Computed values

hexagonal La3CuGeS7 (space group P63) by HSE -> calculated smallest direct gap 2.92 eV; vs observed: band gap 2.57 eV (hexagonal, approximate value)
chalcopyrite-type silver iron sulfide by r²SCAN -> cell volume per atom 21 Å³ per atom; vs observed: volume 20.04 Å³/atom (diffraction)
monoclinic CuZr3Te6 (space group P21/m) by GGA-PBEsol -> E_form -0.8 eV/atom
InBr (space group Pm-3m) by r²SCAN+rVV10 -> E_form -0.7 eV/atom; vs observed: InBr (Cmcm): formation enthalpy -175.3 kJ/mol, or -0.9084 eV/atom (298.15 K)
monoclinic cadmium orthotellurate by r²SCAN -> ρ 7.42 g/cm^3, energy above the convex hull of competing phases 10 meV per atom, atomisation energy per atom 3.56 eV/atom
trigonal Mg3CdTa2O9 (space group P3c1), gap: G0W0 by the Bethe-Salpeter equation (on r²SCAN's bands, from G0W0's gap) -> calculated energy of the lowest optically active exciton (with E_g from G0W0) 5.78 eV
Cd5Te4Cl2 (space group R3m) by r²SCAN+rVV10 (remark: or more) -> hole effective mass in the heaviest direction 50 m₀
orthorhombic ThOs2SiC (space group Cmcm) by r²SCAN -> hyperbolic window width ΔE 0.00 eV, chroma 2, lightness L* 73, redness (a*) 2, b* 0.00, lowest of the three principal plasma energies 1.91 eV
K3(NO2)2I (space group C2/m) by r²SCAN -> ρ 2.37 g/cm^3, energy above the convex hull of competing phases 22 meV per atom, atomisation energy per atom 3.57 eV/atom
tetragonal CaCd2In (space group P4/mmm) by GGA-PBEsol -> cell volume per atom 24 Å³ per atom
monoclinic (HF)(NF3) (space group P21) by the Bethe-Salpeter equation for an X-ray absorption spectrum (on r²SCAN's bands) -> X-ray absorption cross section at the first maximum of the nitrogen K edge from the Bethe–Salpeter equation 25.255 Mb
orthorhombic Hf2Ni3Bi3 (space group Imm2) by LDA -> magnetization M 0.0 μ_B/atom
Rb2(NO2)Cl (space group Cm) by HSE06+D3 -> E_form -1.4 eV/atom
tetragonal LiCa2CuSb4 (space group P-4m2) by r²SCAN+rVV10, from the optical spectrum -> intraband plasma energy ħω_p 4.96 eV
tetragonal BaB2S4 (space group I422) by r²SCAN -> mean sound velocity (Debye average) 2.89 km/s, maximum sound velocity over all directions 6.92 km/s, minimum sound velocity over all directions 2.09 km/s, acoustic impedance Z (polycrystal) 15.4 MRayl, Cahill minimum thermal conductivity κ_min at room temperature 0.68 W/(m K)
Na3InO2F2 (space group R-3m), temperature: 300 by Boltzmann equation in PET-MAD (on a structure that the potential relaxed and DFT didn't) -> average lattice thermal conductivity at room temperature from the Boltzmann transport equation with a machine-learned potential 7.70 W/(m K), κ_L along the highest-κ_L direction (BTE, MLIP, 300 K) 10.60 W/(m K), smallest principal value of the MLIP-based BTE lattice thermal conductivity tensor at room temperature 1.80 W/(m K), ratio of largest to smallest principal lattice thermal conductivity at room temperature from the phonon Boltzmann equation with a machine-learnt potential 5.96, Tr(κ_L)/3 of the isotope-pure crystal at room temperature from the phonon Boltzmann equation with an ML interatomic potential 7.70 W/(m K), phonon ⟨Γ/ω⟩ at room temperature (MLIP, BTE) 2.4 %